{"formula": "trigonal Hf4Cs8AsF21", "sg": "P321", "xc": "DFT-r2SCAN", "volume per atom [A^3/atom]": 21.8}
{"formula": "orthorhombic K2TeOF4", "sg": "Cmcm", "xc": "r2SCAN+rVV10", "volume per atom [A^3/atom]": 16.8, "lab value": "volume = 17.95 Å³/atom (diffraction)"}
{"formula": "monoclinic CaNa4P6O18", "sg": "C2/c", "xc": "DFT-r2SCAN", "volume per atom [A^3/atom]": 12.7, "lab value": "volume = 12.81 Å³/atom (293 K, diffraction)"}
{"formula": "monoclinic AuAgO3", "sg": "Cc", "xc": "r2SCAN+rVV10", "volume per atom [A^3/atom]": 12.6}